1. InBa2SbSe5 [Cmc2_1, No. 36]: HSE06+D3 cell volume per atom 28.6 Å³ per atom [expt.: volume 29.56 Å³/atom (153 K, diffraction)]
2. AlB2-type CrB2 [P6/mmm]: revTPSS cell volume per atom 7.6 Å³ per atom [expt.: volume 7.82 Å³/atom (diffraction)]